Simulation summary

We ran r2SCAN+rVV10 on PbSe (space group Cmcm) and found that its calculated energy gap is 1.16 eV. When PbSe (cubic, Fm-3m) is measured, the band gap is 0.28 eV (298 K). We ran PBEsol on Mg2H2SiO5 (space group Imm2) and found that its calculated energy gap is 4.32 eV. We ran LDA on RuSe2 (space group Pnnm) (-2.4% uniaxial strain along [010], other dimensions held) and found that its calculated energy gap is 0.66 eV. When unstrained RuSe2 (Pa-3) is measured, the optical gap is 1.0 eV (298 K). We ran rev-vdW-DF2 on 2H-MoSe2 (space group P63/mmc) (external pressure of 1 GPa) and found that its calculated energy gap is 0.73 eV. Experimentally, MoSe2 (2H, P63/mmc) at ambient pressure has a band gap of 1.1 eV (indirect). We ran PBE0 on In3AlSb4 (space group Pmm2) (biaxially strained by -1.5% in the (100) plane) and found that its calculated energy gap is 1.50 eV. When K2TaNbO6 (space group R3m) (biaxially strained by -1.5% in the (11-20) plane) is calculated with PBE0@PBE, the calculated energy gap is 4.54 eV. When unstrained KTa0.5Nb0.5O3 (alloy) is measured, the band gap is 3.6 eV. When cotunnite HfO2 (space group Pnma) (external pressure of 3 GPa) is calculated with revPBE, the calculated energy gap is 3.44 eV. In experiments on HfO2 (monoclinic, P21/c) at ambient pressure, the band gap is 5.7 eV. When Cs2TeI6 (space group Fm-3m) is calculated with PBE0@PBE, the calculated energy gap is 2.42 eV. As measured, it has an optical gap of 1.59 eV (UV-vis reflectance). When Ru2Rh (space group Cmcm) (biaxially strained by -2% in the (100) plane) is calculated with PBEsol, the calculated energy gap is 0.00 eV. When MgZnO2 (space group R3m) (-1.6% biaxial strain in the (0001) plane) is calculated with HSE06@PBE, the calculated energy gap is 3.50 eV. Experiment gives Mg0.5Zn0.5O (alloy) a band gap of 4.5 eV (film, metastable solid solution). We ran PBEsol on Ta3NbC4 (space group I4/mmm) (-1.5% uniaxial strain along [100]) and found that its calculated energy gap is 0.00 eV. When Mg2PdAg (space group P4/mmm) (biaxially strained by +1.2% in the (110) plane) is calculated with PBE, the calculated energy gap is 0.00 eV. When rock-salt YN (space group Fm-3m) is calculated with PBEsol (remark: doubtful: the gap is so narrow that the bands may be crossed or inverted), the calculated energy gap is 0.07 eV. Experiment gives it a band gap of 1.5 eV. We ran PW91 on Li8HfO6 (space group R-3) and found that its calculated energy gap is 5.43 eV. When TaNbAl6 (space group P4/mmm) (biaxially strained by -0.5% in the (001) plane) is calculated with PBEsol, the calculated energy gap is 0.00 eV. When Hf6CN5 (space group C2/m) (+1.6% uniaxial strain along [100], other dimensions held) is calculated with PBEsol, the calculated energy gap is 0.00 eV. We ran r2SCAN on LiAuF6 (space group R-3) (+1.6% biaxial strain in the (0001) plane, other dimensions held) and found that its calculated energy gap is 2.64 eV. When WSSe (space group P-6m2) is calculated with LAK, the calculated energy gap is 0.26 eV. As measured, WSSe (P3m1) has an optical gap of 1.84 eV (film, 1 layer, photoluminescence band centre). When Co2Ni2SnGe (space group P3m1) is calculated with PBEsol, the calculated energy gap is 0.00 eV. When LaTa3O9 (space group C2/m) is calculated with PBEsol, the calculated energy gap is 2.29 eV. As measured, LaTa3O9 (perovskite) has a band gap of 3.87 eV. When Y3Sc4InN8 (space group Pm) is calculated with PBE0, the calculated energy gap is 2.24 eV. We ran HSE06@PBE on Sn2SiGeO8 (space group Immm) (-0.75% biaxial strain in the (001) plane) and found that its calculated energy gap is 3.51 eV. When CdCl2 (space group P-4m2) is calculated with PBE0@PBE, the calculated energy gap is 5.06 eV. Experimentally, CdCl2 (R-3m) has a band gap of 6.4 eV (single crystal, near-normal-incidence reflectance). We ran PBEsol on AgCuSe (space group P4/nmm) (uniaxial strain ∥ [110]: +1.5%) and found that its calculated energy gap is 0.00 eV.